Calculated properties

Within DD-r²SCANH, Al<sub>2</sub>O<sub>3</sub> (aluminum oxide) in R3m (at the lattice parameters of Ga<sub>2</sub>O<sub>3</sub>) is found to have a theoretical smallest valence-to-conduction band gap at the same k-point of 6.622 eV. In experiments on unstrained Al2O3 (hR10, R-3c), the band gap is 8.7 eV (ceramic, >99% purity).
AgAuBr<sub>2</sub>Cl<sub>2</sub> in P-1 (biaxially strained by -4.5% in the (001) plane) was studied in PET-MAD-S 1.6+D3(BJ) (machine-learned potential) (remark: without LO-TO splitting), where its highest phonon wavenumber at q = 0 (without LO–TO splitting) equals 338 cm^-1.
Within DFT-PBEsol, Hf<sub>2</sub>Nb<sub>7</sub> in C2/m is found to have a speed of sound (shear waves, polycrystal) of 1.915 km/s and a Debye characteristic temperature from elastic data of 244.7 K.
Within DFT-PBEsol, ScZrN<sub>2</sub> in R-3m (remark: without LO-TO splitting) is found to have a highest phonon wavenumber at q = 0 (without LO–TO splitting) of 582 cm^-1.
Within DFT (LDA), Cu<sub>2</sub>AuSbSe<sub>4</sub> in I-42m is found to have a theoretical E<sub>g</sub> of 0.00 eV.
Within DFT-r2SCAN, LaZnAl in Imm2 (+1% biaxial strain in the (001) plane) is found to have a mean atomic volume of 23.3 A^3/atom.
CdAl<sub>2</sub>O<sub>4</sub> (cadmium aluminate) in Pnma was studied in DFT-r2SCAN, where its formation energy from the elements equals -2.67 eV/atom. In experiments on CdAl2O4 (Fd-3m), the formation enthalpy is -2.838 eV/atom (298 K, Kubaschewski's thermochemical tables).
Within DFT-r2SCAN, AcSCl in F-43m (biaxially strained by +0.5% in the (111) plane) (remark: without LO-TO splitting) is found to have a highest phonon wavenumber at q = 0 (without LO–TO splitting) of 220 cm^-1.
NbAu2 in I4/mmm was studied in OFR2, where its density of states within about 0.2 eV of the Fermi energy equals 0.601 states/eV per atom and its mean Fermi velocity ⟨v<sub>F</sub>⟩ equals 6.994 10⁵ m/s.
Within SevenNet-0 (machine-learned potential), La<sub>3</sub>YIn<sub>4</sub>O<sub>12</sub> in Pm is found to have a bulk elastic modulus of 137 GPa.
Within DFT-HSE06, CsAg<sub>2</sub>Cl<sub>2</sub>I in P2<sub>1</sub>/m is found to have a theoretical smallest valence-to-conduction band gap at the same k-point of 3.539 eV, a shear modulus (VRH average) of 2.25 GPa, a Young's modulus (Voigt–Reuss–Hill average) of 6.12 GPa, a ν (Hill average) of 0.359, a polycrystalline P-wave velocity of 1.560 km/s and a speed of sound (shear waves, polycrystal) of 0.731 km/s.
delafossite AgInO2 in R-3m (-3% uniaxial strain along [11-20]) was studied in rSCAN, where its strain-induced change in total energy equals 6.511 meV per atom and its applied uniaxial stress (σ > 0 for tension) equals -4.572 GPa.
Within PBEsol+DMFT, L12 VPt<sub>3</sub> (+3% axial strain in the [001] direction) is found to have a largest lasting magnetic moment of any d shell in the paramagnetic regime of 1.381 μ_B, a maximum instantaneous local moment of a d shell of 2.226 μ_B and a quasi-particle mass in units of the bare band mass of 2.128.
Cs4Ca2Te3S in Cm (+4.5% shear strain between [001] and [010]) was studied in DFT-PBEsol, where its lowest optical-branch frequency at the BZ center (negative for an imaginary mode) equals 25.58 cm^-1, its mean high-frequency relative permittivity equals 3.995 and its polarization-averaged long-wavelength refractive index equals 1.999.
GdGa<sub>3</sub>O<sub>6</sub> in R3 (-1.2% axial strain in the [0001] direction) was studied in RS-DDH, where its theoretical E<sub>g</sub> equals 4.95 eV.
Within DFT (LDA), wolframite-type InVO4 in P2/c is found to have a mean atomic volume of 10.7 A^3/atom. As measured, InVO4 (Cmcm) has a volume of 13.53 Å³/atom (diffraction).
half-Heusler sodium zinc antimonide was studied in DFT (LDA) (remark: without LO-TO splitting), where its highest phonon wavenumber at q = 0 (without LO–TO splitting) equals 200 cm^-1.
Within HSEsol, AgPbBrCl<sub>2</sub> in Pm is found to have a maximum phonon frequency at Γ (simulation cell) of 213.8 cm^-1 and an alloy formation enthalpy from the Pm parent compounds AgPbBr<sub>3</sub> and AgPbCl<sub>3</sub> of -1.025 meV per atom.
Within rVV10, As<sub>4</sub>Se<sub>3</sub>SBr<sub>4</sub> in Cm is found to have a theoretical E<sub>g</sub> of 0.97 eV.
Within DFT-r2SCAN, Pb<sub>4</sub>SnS<sub>3</sub>Te<sub>2</sub> in Imm2 (remark: doubtful: the cells may differ in a second way, such as a distortion that only some of them made, so their differences needn't come from the stated change) is found to have a mean atomic volume of 29.6 A^3/atom.
In3Al2P4N in Imm2 was studied in DSH+SOC, where its theoretical E<sub>g</sub> equals 1.48 eV.
Within DFT-r2SCAN, stannite Cu2CdSnS4 in I-42m (at 3 GPa) is found to have a mean atomic volume of 20.4 A^3/atom.
hexagonal sodium antimonide in P6<sub>3</sub>/mmc was studied in DFT (LDA), where its theoretical smallest valence-to-conduction band gap at the same k-point equals 0.554 eV. Measurements on it find a band gap of 1.1 eV (hexagonal, n-type photocathode).
Li<sub>3</sub>TaSe<sub>4</sub> in P-43m was studied in DFT-r2SCAN (remark: doubtful: two programs disagree under PBEsol), where its mean phonon thermal conductivity κ<sub>ph</sub> at a temperature of 300 K equals 1.248 W m⁻¹ K⁻¹ and its directionally averaged lattice thermal conductivity at room temperature without isotope scattering equals 1.266 W m⁻¹ K⁻¹.
CdNbPt<sub>2</sub> in P4/mmm was studied in SevenNet-0 (machine-learned potential), where its formation energy from the elements equals -0.48 eV/atom.
Within DFT-PBEsol, ordered Sn<sub>0.25</sub>Si<sub>0.75</sub> in Pmmn (biaxially strained by -0.75% in the (010) plane) is found to have a mean atomic volume of 23.0 A^3/atom.
Mo2RuAl9 in P312 was studied in DFT-r2SCAN, where its formation energy from the elements equals -0.28 eV/atom.
Within DD-r²SCANH, Cs2PdTe2 in Immm is found to have a theoretical E<sub>g</sub> of 1.64 eV.
Within HSEsol, KTaO<sub>3</sub> (KTO) in Pm-3m is found to have a lowest optical-branch frequency at the BZ center (negative for an imaginary mode) of 81.44 cm^-1.
Ti<sub>4</sub>ZnInC<sub>2</sub> in P-6m2 was studied in HSE03, where its theoretical E<sub>g</sub> equals 0.00 eV.
Within HSE12s, 3R-NbSe2 in R3m (-1.5% uniaxial strain along [11-20], other dimensions held) is found to have a theoretical E<sub>g</sub> of 0.00 eV. In experiments on unstrained NbSe2 (P63/mmc), the band gap is 0 eV (a metal, no gap).
Within PBEsol+U, CaHe<sub>2</sub>TiF<sub>6</sub> in Fm-3m (at the lattice parameters of CaHe<sub>2</sub>ZrF<sub>6</sub>) is found to have a theoretical smallest valence-to-conduction band gap at the same k-point of 4.821 eV.